DFT results

ZnHg₂Se₃ (space group P3m1, no. 156), at 8 GPa
functional: DFT-HSE06
volume: 24 Å³ per atom

Li2CN2 (space group R-3m)
functional: DFT-r2SCAN
volume: 11 Å³ per atom
observed: Li2CN2 (I4/mmm): volume 11.78 Å³/atom (diffraction)

SnCa₂O₄ (space group Pbam, no. 55)
functional: SevenNet-0 (machine-learned potential)
volume: 14 Å³ per atom
observed: volume 13.02 Å³/atom (diffraction)

SnAuBa (space group P-6m2, no. 187)
functional: DFT-r2SCAN
volume: 31 Å³ per atom

TaScO₄ (space group C2/c, no. 15)
functional: DFT-r2SCAN
volume: 11 Å³ per atom

BiCu₅ (space group C2/m, no. 12)
functional: DFT-PBEsol
volume: 14 Å³ per atom

Ti₃S (space group R-3c, no. 167)
functional: vdW-DF2
volume: 18 Å³ per atom

ZnAl₂Mo₃V₆ (space group Immm, no. 71)
functional: DFT-PBEsol
volume: 14 Å³ per atom

Mg4ZnCdSe6 (space group C2/m)
functional: MACE-MPA-0 (machine-learned potential)
volume: 21 Å³ per atom

AlScO₃ (space group R-3, no. 148)
functional: TM
volume: 10 Å³ per atom
observed: AlScO3 (Pnma): volume 9.30 Å³/atom (293 K, diffraction)

rutile VO2 (space group P42/mnm)
functional: DFT-r2SCAN
volume: 10 Å³ per atom
observed: volume 9.77 Å³/atom (diffraction)

Ti₄N₅ (space group I4/m, no. 87)
functional: DFT-PBEsol
volume: 10 Å³ per atom

HgAgCsSe₂ (space group I-4m2, no. 119)
functional: HSE03+SOC
volume: 30 Å³ per atom

HfTeF₂ (space group R3m, no. 160)
functional: DFT-HSE06
volume: 16 Å³ per atom

chalcopyrite InAgTe₂
functional: DFT-PBEsol
volume: 33 Å³ per atom
observed: volume 33.02 Å³/atom (diffraction)

ordered Ta₀.₅Nb₀.₅PtPd₄ (space group C2/m, no. 12)
functional: DFT-HSE06
volume: 15 Å³ per atom